| Crystal | Space group | System | Theory | Result | observed |
|---|---|---|---|---|---|
| wurtzite magnesium telluride | - | - | PET-OMAD-S (machine-learned potential) | volume per atom 33.3 A^3/atom | volume = 33.00 Å³/atom (diffraction) |
| In<sub>3</sub>Ga<sub>2</sub>AlP<sub>6</sub> | Cm | +0.75% biaxial strain in the (001) plane | DFT-LDA | hole conductivity effective mass (directional harmonic mean) 0.200 m0; elastic strain energy 0.896 meV atom⁻¹; average in-plane stress (σ<sub>xx</sub> + σ<sub>yy</sub>)/2 (tensile > 0) 0.896 GPa | - |